Simulation summary

[DFT-r2SCAN] Sc3ZnAl7Ge (Cmcm): shear modulus μ = 65 GPa, Young modulus = 158 GPa
[DFT-r2SCAN] Sc8C3S5 (R-3m): ρ = 3.64 g/cm³, formation energy ΔEcp relative to the most competing phases = 9 meV atom⁻¹, cohesive energy = 6.08 eV atom⁻¹, electronic DOS g(EF) = 0.22 per eV per atom
[DFT-r2SCAN] CuAl2-type iron distannide: ρ = 8.45 g/cm³, cohesive energy = 3.60 eV atom⁻¹, electronic DOS g(EF) = 0.184 per eV per atom
[DFT-r2SCAN] NiCo2Te4 (Fd-3m): ρ = 7.79 g/cm³, formation energy ΔEcp relative to the most competing phases = 0 meV atom⁻¹, cohesive energy = 3.48 eV atom⁻¹, electronic DOS g(EF) = 0.32 per eV per atom
[DFT-r2SCAN] HgSe (Pnma): mean atomic volume = 29 Å3/atom [experimental value: HgSe (F-43m): volume = 27.98 Å³/atom (diffraction)]
[Boltzmann equation in PET-OMat, on a structure that the potential relaxed and DFT didn't] Ba2GdBiO6 (C2/m), temperature: 300: Tr(κL)/3 at 300 K (BTE, ML interatomic potential) = 1.83 W/(m·K), BTE-calculated κ_latt in the direction of easiest heat flow at 300 K (ML interatomic potential) = 2.14 W/(m·K), Boltzmann-transport lattice thermal conductivity κl along the poorest-conducting direction at 300 K from a machine-learned force field = 1.66 W/(m·K), MLIP-based Boltzmann-transport lattice thermal conductivity anisotropy (highest/lowest direction) at 300 K = 1.28, MLIP-BTE average κ_lat at 300 K with no isotope scattering = 1.83 W/(m·K), avg. phonon linewidth/frequency (300 K, BTE, ML potential) = 5.13 %
[DFT-r2SCAN] ordered HgAs1.5P0.5 (P212121): total magnetic moment per atom = 0.0 Bohr magnetons per atom
[AMSET without the carriers' screening of phonons (r2SCAN's bands fitted to HSE06's, with spin-orbit coupling)] GaKAs4 (Pnma), temperature: 900, bands: hse06, carriers: holes, doping: 19: AMSET-predicted Seebeck coefficient α at nh = 10¹⁹ cm⁻³ and T = 900 K = 472 uV/K, AMSET power factor S²σ at optimal hole doping at 900 K = 13.9 μW/(cm K²), peak thermoelectric power factor (PF) for holes along the most favorable axis calculated with AMSET at 900 K = 38.7 μW/(cm K²), AMSET p-type PF_best/PF_worst at 900 K and the optimal doping for the best axis = 21.3, figure of merit zT at 900 K and optimal hole doping, using an assumed value of κl = 0.73
[r2SCAN+rVV10] YBe2(BO3)2(OH)·H2O (P1): formation energy per atom = -2.5 eV atom⁻¹
[r2SCAN+U] VMgO2 (P4/mmm), (110) facet: specific surface energy = 1.2 J/m^2
[isotropic Eliashberg theory in r2SCAN] Zn2Pr (Imma): Tc (iso. Eliashberg, r2SCAN) = 4.6 K
[r2SCAN+U] Li4CuNb5O10 (P-6m2): shear modulus μ = 97 GPa, Young modulus = 245 GPa
[DFT-r2SCAN] wurtzite aluminum phosphide: ρ = 2.34 g/cm³, formation energy ΔEcp relative to the most competing phases = 5 meV atom⁻¹, cohesive energy = 4.23 eV atom⁻¹ [experimental value: AlP (F-43m): density = 2.42 g/cm³, cohesive energy = 4.26 eV per atom (bulk 3D crystal)]
[DFT-r2SCAN] CuSi2 (Fm-3m), (100) facet: specific surface energy = 0.7 J/m^2
[DFT-PBEsol] Pt3Ge2 (C2/m): shear modulus μ = 32 GPa, Young modulus = 91 GPa
[DD-RSH-CAM with spin-orbit coupling] C4H11NBr2 (Pnma): calculated difference between the lowest direct and fundamental band gaps (E_dir − Eg) in DD-RSH-CAM = 0.00 eV